* SrCuSeF in P4/nmm: r²SCAN+rVV10 formation energy -2.28 eV per atom
* NaBiPo2 in R-3m: DFT (r2SCAN) formation energy -0.49 eV per atom
* FeOs in Pm-3m: DFT (r2SCAN) formation energy 0.14 eV per atom
* PbGa2SiS6 in P1: r²SCAN+rVV10 formation energy -0.76 eV per atom
* lithium rhenium oxide (Li3ReO5) in P-1: DFT (r2SCAN) formation energy -2.04 eV per atom
* RbBaInAs2 in C2/m: hybrid DFT (HSE06) formation energy -0.78 eV per atom
* neodymium titanium niobium oxide (NdTiNbO6) in P2_1/c: DFT (r2SCAN) formation energy -3.36 eV per atom
* Y3Au2 intermetallic in P4/mbm: DFT (PBEsol) formation energy -0.73 eV per atom
* Ge2(SH)2S3 in Fdd2: r²SCAN+rVV10 formation energy -0.31 eV per atom
* RbTi2SbO6 in Amm2: DFT-LDA formation energy -2.73 eV per atom
* Sr-åkermanite (Sr2MgSi2O7): DFT (r2SCAN) formation energy -3.25 eV per atom; vs expt.: formation enthalpy -921.74 kcal/mol (298 K)
* ZnAl3 intermetallic in Pm-3m: DFT (r2SCAN) formation energy 0.04 eV per atom
* barium actinium nitride (Ba2AcN2) in P-3m1: r²SCAN+rVV10 formation energy -0.92 eV per atom
* ICl3 in P-1: rev-vdW-DF2 formation energy -0.35 eV per atom; vs expt.: formation enthalpy -89.5 kJ/mol, or -0.232 eV/atom (298 K)
* rubidium vanadium molybdenum oxide (RbVMoO6) in Cc: DFT (r2SCAN) formation energy -2.34 eV per atom
* Ca3SnN in Pm-3m: DFT (r2SCAN) formation energy -0.95 eV per atom
* BaMgHg in P4/nmm: DFT (r2SCAN) formation energy -0.41 eV per atom
* cesium tungsten fluoride (CsWF7) in R3: DFT (r2SCAN) formation energy -3.02 eV per atom
* Bi2SiO5 in Aem2: DFT (r2SCAN) formation energy -1.97 eV per atom
* KInO2 in R-3m: r²SCAN+rVV10 formation energy -1.88 eV per atom
* sodium iridium oxide (NaIrO3) in Pm-3m: DFT (r2SCAN) formation energy -1.01 eV per atom
* K2PdBr2F2 in Cm: DFT (r2SCAN) formation energy -1.85 eV per atom
* silver niobium oxide (AgNbO3) in R-3: r²SCAN+rVV10 formation energy -2.11 eV per atom
* Ba2ZnI2Cl4 in Fmm2: r²SCAN+rVV10 formation energy -2.07 eV per atom
* YSbBr6 in C2: HSE06+D3 formation energy -1.35 eV per atom
* silver bromide (AgBr) in P4/nmm: vdW-DF-cx formation energy -0.24 eV per atom; vs expt.: AgBr (Fm-3m): formation enthalpy -99.5 kJ/mol (298 K)
* spinel CdSc2S4: hybrid DFT (HSE06) formation energy -1.78 eV per atom
* cerium hafnium oxide (CeHfO4) in P2_1: DFT (r2SCAN) formation energy -3.67 eV per atom
* rock-salt LiCl in Fm-3m: hybrid DFT (HSE06) formation energy -1.95 eV per atom; vs expt.: formation enthalpy -408.8 kJ/mol (cubic, 298 K)
* tetragonal LaOCl in P4/nmm: r²SCAN+D4 formation energy -3.58 eV per atom; vs expt.: formation enthalpy -3.471 eV/atom (powder, 298 K, LaCl3 hydrolysis equilibrium with La solution calorimetry)
* calcium arsenide (Ca6As) in R-3m: DFT (r2SCAN) formation energy -0.40 eV per atom
* Li2Pd3Cu2 intermetallic in P-3m1: DFT (r2SCAN) formation energy -0.24 eV per atom